| Compound | Space group | System | Theory | Remark | Result | experiment |
|---|---|---|---|---|---|---|
| Cu2Te | I41/amd | - | PET-OMAD-S (machine-learned potential) | - | volume per atom 19.8 A^3/atom | - |
| In3GaN4 | Cm | -2.4% biaxial strain in the (001) plane | PBE | - | strain energy per atom 12.11 meV atom⁻¹; average in-plane stress (σ_xx + σ_yy)/2 (tensile > 0) -5.536 GPa | - |
| ScTaS2 | P-3m1 | +1.5% biaxial strain in the (11-20) plane | PBE | - | a-axis lattice constant 3.339 Å; c lattice constant 6.962 Å; volumetric mass density 7.272 g/cm³; mean nearest-neighbor separation 2.571 Å; shortest Ta–neighbor distance in the first coordination shell 2.557 Å; maximum distance from Ta to its first-shell neighbors 2.562 Å | - |
| cubic gadolinium pyrogermanate | - | - | PBE+U | - | largest single-site spin moment (m_max) 6.840 Bohr magnetons | - |
| ZrO2 | P42/nmc | -1.6% uniaxial strain along [100] | PBEsol | - | c lattice constant 5.184 Å; volumetric mass density 6.176 g/cm³; mean nearest-neighbor separation 2.070 Å; shortest Zr–neighbor distance in the first coordination shell 2.062 Å; maximum distance from Zr to its first-shell neighbors 2.086 Å; average transverse strain 0.556 % | unstrained ZrO2 (tetragonal, P42/nmc): a = 3.601, c = 5.174 Å (298 K, in oxidized Zr(Cr0.4Fe0.6)2 powder, XRD Rietveld), density = 6.1 g/cm³ (high-temperature form) |
| HfSi₃C₄ | P3m1, #156 | - | HSEsol | - | calculated E_g 1.58 eV | - |
| PtNiS₂ | P3̄m1, #164 | on the lattice of PdPtS2 | PBEsol | - | DOS within ~0.2 eV of E_F 0.618 states/eV per atom; mean magnitude of the group velocity on the Fermi surface 3.185 10⁵ m/s | - |
| SiC | P63/mmc | - | PBE+D3 | - | formation energy 0.49 eV atom⁻¹ | SiC (phase not stated): formation enthalpy = -65.3 kJ/mol, or -0.338 eV/atom (298 K) |
| GaBNP | Amm2 | - | rVV10 | - | formation energy 0.19 eV atom⁻¹ | - |
| Zr2As3PS12 | Pm | - | BLYP | doubtful | hole conductivity effective mass (directional harmonic mean) 1.065 m_e | - |
| copper peroxide (CuO₂) | Fd3̄m, #227 | +2% biaxial strain in the (001) plane, other dimensions held | PBE | - | mean nearest-neighbor separation 1.935 Å; shortest Cu–neighbor distance in the first coordination shell 1.935 Å; maximum distance from Cu to its first-shell neighbors 1.969 Å | - |
| FeCrB₄ | P6̄m2, #187 | +2% uniaxial strain along [1-100], other dimensions held | PBEsol | - | DOS within ~0.2 eV of E_F 0.486 states/eV per atom; strain energy per atom 4.072 meV atom⁻¹; applied uniaxial stress (σ > 0 for tension) 8.496 GPa | - |
| BiPd₂As | P6̄m2, #187 | - | PBE | - | bulk modulus K 102 GPa | - |
| PtCo₂Nb | P4/mmm, #123 | +1% uniaxial strain along [110] | PBEsol | - | volume per atom 12.9 A^3/atom | - |
| Mg5ZnO6 | P-3m1 | - | PBEsol | - | a-axis lattice constant 2.986 Å; c lattice constant 14.60 Å; volumetric mass density 4.165 g/cm³; mean nearest-neighbor separation 2.105 Å | - |
| BST50 (BaSrTi₂O₆) | P4mm, #99 | +1.6% uniaxial strain along [110] | PBEsol | - | strain energy per atom 2.434 meV atom⁻¹; applied uniaxial stress (σ > 0 for tension) 4.274 GPa | - |
| ordered GaSe₀.₅S₀.₅ | P6̄m2, #187 | - | PBE+D3(BJ) | without LO-TO splitting | ω_max(Γ) 342 cm^-1 | GaSe0.5S0.5 (alloy, layered hexagonal, P63/mmc): highest zone-centre phonon = 340 cm⁻¹ (Raman spectroscopy) |
| β-Si3N4 | P63/m | +0.5% uniaxial strain along [0001] | PBE | - | strain energy per atom 0.373 meV atom⁻¹; applied uniaxial stress (σ > 0 for tension) 2.396 GPa | - |
| NbTa₂CN₂ | Pm, #6 | - | MACE-MPA-0 (machine-learned potential) | - | Voigt–Reuss–Hill shear modulus 83.11 GPa; isotropic Young's modulus in the Voigt–Reuss–Hill (VRH) scheme 226.2 GPa; Poisson's ratio (Voigt–Reuss–Hill average) 0.361; v_L (polycrystal) 5.708 km/s; aggregate shear-wave velocity V_S 2.662 km/s; Debye temperature (elastic) 393.4 K | - |
| Ti₃NbO₈ | Cm, #8 | - | MACE-MPA-0 (machine-learned potential) | without LO-TO splitting | ω_max(Γ) 706 cm^-1 | - |
| Ta₂YLaO₈ | P2, #3 | +1.6% uniaxial strain along [001], other dimensions held | PBEsol | - | calculated E_g 3.89 eV | - |
| Zr₂SnCaO₆ | Pmm2, #25 | on the lattice of SrSnZr2O6 | HSE06@PBE | - | calculated E_g 4.04 eV | - |
| BaGeCO | P3m1 | - | MACE-MPA-0+D3(BJ) (machine-learned potential) | - | single-crystal elastic constant C11 120.5 GPa; single-crystal elastic constant C12 47.06 GPa; single-crystal elastic constant C13 44.99 GPa; single-crystal elastic constant C33 117.2 GPa; single-crystal elastic constant C44 -36.12 GPa | - |
| WTi₃Si₈ | Cm, #8 | - | PBE | - | volumetric mass density 5.355 g/cm³; mean nearest-neighbor separation 2.499 Å; a-axis lattice constant 7.061 Å; unit-cell parameter b 7.170 Å; c lattice constant 6.993 Å; conventional unit cell angle β 104.7 degrees | - |
| α-Sn2P2O7 | P21/c | -1.5% biaxial strain in the (001) plane | HSE06@PBE | - | calculated E_g (direct) 4.244 eV | - |
| NiFeMn₂ | P4/mmm, #123 | - | MACE-MPA-0 (machine-learned potential) | - | volume per atom 12.1 A^3/atom | - |
| Cu₂Ni₃Co₃ | Pmm2, #25 | - | PET-OMat-S (machine-learned potential) | without LO-TO splitting | ω_max(Γ) 289 cm^-1 | - |
| ordered In₀.₅Al₀.₅Sb | P4̄m2, #115 | +2% biaxial strain in the (110) plane | PBE | doubtful: the gap is so narrow that the bands may be inverted | CBM effective mass 0.03 m_e | - |
| AgRbCs₂F₆ | Fm3̄m, #225 | - | PBEsol | - | formation energy -2.09 eV atom⁻¹ | - |
| molybdenum diselenide (MoSe₂) | - | nanosheet, on the lattice of MoS2 | revPBE | - | conduction band minimum below the vacuum level 3.67 eV | - |
| Mo₂TiSiC₄ | P3m1, #156 | P3m1 order with 30% unlike pairs | r²SCAN | - | volume per atom 12.3 A^3/atom | - |
| Ni₃PdGe₄ | Pm, #6 | -0.8% biaxial strain in the (010) plane | LDA | - | DOS within ~0.2 eV of E_F 0.276 states/eV per atom; strain energy per atom 0.630 meV atom⁻¹; average in-plane stress (σ_xx + σ_yy)/2 (tensile > 0) -1.022 GPa | - |